Calculated properties

monoclinic cesium hexachlorotantalate(V) (space group #12) was studied in vdW-DF-C09 (remark: doubtful: it relaxed to a cell whose proportions differ from the given one's by over 8%), where its volume per atom equals 28 Å³ per atom.
rhombohedral Mo2AlC (space group #160) was studied in r2SCAN+SOC, where its volume per atom equals 13 Å³ per atom.
monoclinic CoNiSi2 (space group #4) was studied in DFT (r2SCAN), where its volume per atom equals 11 Å³ per atom.
triclinic InAsS3Se (space group #1) was studied in DFT (PBEsol), where its volume per atom equals 26 Å³ per atom.
Within DFT (PBEsol), SrSnS2 (space group P21/m) is found to have a volume per atom of 26 Å³ per atom.
Within DFT (r2SCAN), orthorhombic MgLaNO (space group #26) is found to have a volume per atom of 16 Å³ per atom.
Within rVV10, triclinic MnAs2F12 (space group #2) is found to have a volume per atom of 13 Å³ per atom.
Within DFT (PBEsol), rhombohedral Fe7Pt6 (space group #166) is found to have a volume per atom of 13 Å³ per atom.
tetragonal ordered In0.4Ga0.6Sb (space group #119) was studied in PET-MAD-S 1.6 (machine-learned potential), where its volume per atom equals 31 Å³ per atom.
Within DFT (r2SCAN), monoclinic VNi5 (space group #12) is found to have a volume per atom of 11 Å³ per atom.
hexagonal Ti2Si (space group #189) was studied in DFT (PBEsol), where its volume per atom equals 15 Å³ per atom.
Within hybrid DFT (HSE06), tetragonal copper(II) oxide (space group #131) is found to have a volume per atom of 11 Å³ per atom. Measurements on CuO (C2/c) find a volume of 10.13 Å³/atom (diffraction).
triclinic IrRh5Sn8 (space group #2) was studied in DFT (PBEsol), where its volume per atom equals 20 Å³ per atom.
Within DFT (PBEsol), CoNiCu4 (space group R-3m) is found to have a volume per atom of 13 Å³ per atom.
rhombohedral Li4SrAs2 (space group #166) was studied in DFT-LDA, where its volume per atom equals 18 Å³ per atom.
Within r2SCAN+D3(BJ)-ATM, hexagonal Ca3Pd2In3Ge (space group #189) is found to have a volume per atom of 23 Å³ per atom.